First-principles data

crystal & space group & case & lab value & functional & remark & result \\
\hline
cubic Sr2CuAsO6 & Fm-3m, no. 225 & In on the As site (In_As), on 1 of 4 sublattice sites & - & PBEsol & - & substitution energy 2.27 eV \\
FePdAs2Se2 & P21 & - & - & PBEsol & - & calculated smallest direct gap 0.527 eV \\
monoclinic Hf3ZrTi2N6 & P2/m, no. 10 & neutral Zr-on-Hf antisite (Zr_Hf) (site 1 of 2), simulation box of 24 atoms & - & PBEsol & - & density of states within about 0.4 eV of the Fermi level 0.363 states/eV per atom \\
Pt2CuAl6 & I4/mmm & (100) surface, 4.2 Å film & - & PBE & - & density of states within about 0.2 eV of the Fermi level 0.618 states/eV per atom \\
rhombohedral TaNbMo3 & R3m, no. 160 & (11-20) facet, film 6.8 angstroms in thickness & - & PET-OMat-S (machine-learned potential) & - & surface energy 2.67 J/m2 \\
orthorhombic ordered Ga0.5Al0.5P & Pmc21, no. 26 & (010) facet, film 6.7 angstroms in thickness & - & revPBE+D3(BJ) & - & ionization potential 5.49 eV \\
rhombohedral WPBr & R3m, no. 160 & atomically thin sheet, 3L & - & PET-OMAD-S+D3(BJ) (machine-learned potential) & - & cleavage energy 1.06 J/m2 \\
rhombohedral AgGaNBr & R3m, no. 160 & (11-20) facet, film 10.0 angstroms in thickness & - & optB86b-vdW & doubtful: it includes the strain energy of another functional's geometry & surface energy 0.48 J/m2 \\
ilmenite-type MgTiO3 & - & - & a = 5.054, c = 13.898 Å (ilmenite, ceramic, hexagonal setting, X-ray diffraction) & PBE & - & lattice constant a 5.091 Å; lattice constant c 14.02 Å \\
In5GaTe6 & - & atomically thin sheet & - & r²SCAN & - & calculated band gap 1.76 eV \\
HfZrS2Se2 & Cm & - & - & r2SCAN+D3(BJ) & - & volume 23.9 Å³/atom \\
rock salt NaBr & Fm-3m, no. 225 & (110) facet, film 16.7 angstroms in thickness & - & PBEsol & - & ionization potential 5.96 eV \\